Simulation summary

Formula  Space group  Theory  Elastic shear modulus [GPa]  Young's modulus [GPa]  lab value
Ti3Ir3Al2  P4/mmm  r²SCAN  104  263  -
Ag2ZnIn2S5  C2221  r2SCAN+rVV10  16  46  -
HfZrN  Pmn21  r²SCAN  104  265  -
Ta3O6N  Cm  r²SCAN  83  220  -
AgBe4Cd3Sn8P16  I-4  r²SCAN  35  91  -
Y5SbTe4  I4/m  GGA-PBEsol  28  74  -
wurtzite-derived Zn2PN3  -  r²SCAN  105  266  -
Li2MgGe  F-43m  r2SCAN+rVV10  38  90  -
WO(SO4)2  P21/c  r²SCAN  7  16  -
Sr2PdCu  P21/m  r2SCAN+rVV10  19  50  -
MgFe2Ti2Sn(PO4)6  R3  r2SCAN+U  53  139  -
CuC2H4SI  P4/n  r2SCAN+rVV10  9  23  -
orthorhombic YFeO3  -  r²SCAN  88  229  -
V2MoRe  Fm-3m  r²SCAN  118  310  -
SrCoOSe  P63mc  r2SCAN+rVV10  32  83  -
Ti3TaN  Pm-3m  r2SCAN+rVV10  99  254  -
Zr5Sn3O  P63/mcm  GGA-PBEsol  72  184  -
AgCuGa2O4  P-6m2  r²SCAN  54  147  -
ScMg2Au3  P-3m1  r²SCAN  35  95  -
RuZn15Sn16Sb32  P-4  GGA-PBEsol  21  55  -
CuMg2AlSe4  Pmn21  r²SCAN  21  57  -
PtGaSn  F-43m  r2SCAN+rVV10  28  79  -
Tm3P2  P-3m1  r2SCAN+rVV10  44  110  -
Sc4SeS3  Cmmm  r²SCAN  55  140  -
Li2PdBr4  Cmce  r2SCAN+rVV10  15  38  -
Hg4SeS3  P-43m  r²SCAN  14  38  -
PdGe2  I4/mcm  r²SCAN  28  77  -
Ba2Mn2Bi2O  P63/mmc  r²SCAN  26  65  -
Sc4As3Se  Cmmm  GGA-PBEsol  61  149  -
SrLaFeO4  I4mm  r2SCAN+U  77  198  -
laitakarite (Bi4Se3)  -  r2SCAN+rVV10  20  51  -
cubic GeTe  Fm-3m  r2SCAN+rVV10  48  110  GeTe (R3m): shear modulus = 20 GPa (resonant ultrasound spectroscopy at room temperature), Young's modulus = 50.9 GPa (resonant ultrasound spectroscopy at room temperature)